DFT results

| crystal | space group | case | method | result | lab value |
|---|---|---|---|---|---|
| MgTa2O6 | No. 136 | -1.5% biaxial strain in the (001) plane | DFT-r2SCAN | calculated minimum direct energy gap 3.565 eV | unstrained MgTa2O6 (P42/mnm): band gap 4.28 eV (absorption edge in optical transmission) |
| IrRuZnGa | F-43m | +2% biaxial strain in the (110) plane | WC | calculated energy gap 0.00 eV | - |